(11-20) ordered In0.8Ga0.2P surface (R3m, no. 160), t_film = 4.2 Å / PBE / ionisation energy: 5.47 eV
CdCl2, Sb substituting for Cd in a sheet, 25% Sb / HSE06@PBE / ionisation energy: 5.80 eV
Ti2InN3 (titanium indium nitride) (P-3m1, no. 164), (10-10) face, t_film = 5.3 Å / PBEsol / ionisation energy: 5.54 eV
Bi2Te2Se (R-3m), sheet, 1 layer / r2SCAN+D3(BJ) / ionisation energy: 5.58 eV
(0 1 0) AlAs2Ga2P surface (Imm2, no. 44), t_film = 17.8 Å / LDA / ionisation energy: 5.24 eV
(0 1 0) ordered GeSe0.5Te0.5 surface (Cm, no. 8), t_film = 6.1 Å / r2SCAN / ionisation energy: 5.22 eV
MgGeO3 (C2/m), (100) surface, 16.0 Å film / LDA / ionisation energy: 6.67 eV
InN (indium nitride), (11-20) face, t_film = 5.3 Å / HSE06 / ionisation energy: 5.88 eV
(1 1 0) ordered PbS0.2Se0.8 surface (I4/mmm, no. 139), t_film = 12.1 Å / PW91 / ionisation energy: 4.39 eV
(11-20) CdFPZn surface (P-6m2, no. 187), t_film = 4.0 Å / PBEsol / ionisation energy: 5.42 eV
(10-10) wurtzite Si0.5Ge0.5 surface, 6.8 Å thick hydrogen-passivated film / SCAN / ionisation energy: 4.75 eV
AgCuBr2 (silver copper bromide) (R3m, no. 160), (11-20) face, t_film = 4.2 Å / PBE / ionisation energy: 5.02 eV
(1 1 0) chalcopyrite As2SnZn surface (I-42d, no. 122), t_film = 8.3 Å / SCAN / ionisation energy: 5.06 eV
WSeTe (R3m), sheet, 1 layer / B3LYP (remark: doubtful) / ionisation energy: 5.01 eV
InAs (indium arsenide), (1 1 0) face, t_film = 8.8 Å / r2SCAN / ionisation energy: 5.16 eV [expt.: ionisation energy = 5.31 eV (single crystal, (110) face, 2.5e+15 carriers per cm³, 300 K, photoelectric emission)]
InGaAlP3 (indium gallium aluminum phosphide) (Imm2, no. 44), (0 1 0) face, t_film = 6.0 Å / PBEsol / ionisation energy: 5.37 eV
(1 0 0) ordered Ge0.5Si0.5O2 surface (P-421m, no. 113), t_film = 8.7 Å / PBE / ionisation energy: 8.37 eV
TiSiO4 (Cmmm), (010) surface, 15.9 Å film / SCAN / ionisation energy: 7.89 eV
3R-MoS2, 2D sheet, thickness of 2 layers / HSE06@PBE (remark: doubtful) / ionisation energy: 5.54 eV [expt.: MoS2 (2H monolayer, P63/mmc): ionisation energy = 6.02 eV (monolayer, UPS)]
ordered WS0.25Se1.75 (Cm, no. 8), 2D sheet, thickness of 2 layers / LDA (remark: doubtful) / ionisation energy: 5.15 eV
GaAlO3 (gallium aluminum oxide) (R3c, no. 161), (11-20) face, t_film = 7.4 Å / PBE / ionisation energy: 7.04 eV
(11-20) wurtzite CdS surface (P63mc, no. 186), t_film = 6.3 Å / revPBE / ionisation energy: 6.04 eV [expt.: CdS (P63mc): ionisation energy = 7.21 eV]
(1 1 0) NaCl-type BaTe surface, t_film = 5.0 Å / PBE / ionisation energy: 4.48 eV [expt.: BaTe (cubic, Fm-3m): ionisation energy = 4.8 eV (298 K, photoelectric threshold)]
CdZn4Se5 (I-4m2), (100) surface, 8.2 Å film / PBE / ionisation energy: 5.66 eV
(0 0 1) scheelite-type O4PbW surface, t_film = 8.7 Å / HSE06@PBE / ionisation energy: 7.34 eV
Br3ClF2V2, 2D sheet / WC (remark: doubtful) / ionisation energy: 5.74 eV
PbBr2 (lead bromide), 2D sheet / r2SCAN / ionisation energy: 7.33 eV
AuAgI2 (gold silver iodide) (R3m, no. 160), (11-20) face, t_film = 6.8 Å / revPBE (remark: doubtful: the cells may differ in a second way, such as a distortion that only some of them made, so their differences needn't come from the stated change) / ionisation energy: 5.52 eV
(0 1 0) Al4As3F3 surface (Cm, no. 8), t_film = 7.9 Å / PBE / ionisation energy: 5.66 eV
(11-20) Al2CO surface (P-6m2, no. 187), t_film = 5.2 Å / HSEsol / ionisation energy: 5.42 eV
(1 0 0) ordered Ga0.6Al0.4Sb surface (I-4m2, no. 119), t_film = 6.6 Å / PBE+D3(BJ) / ionisation energy: 4.59 eV
(1 1 0) ordered Ge0.4Si0.6 surface (C2/m, no. 12), 7.7 Å thick hydrogen-passivated film / PBEsol / ionisation energy: 4.79 eV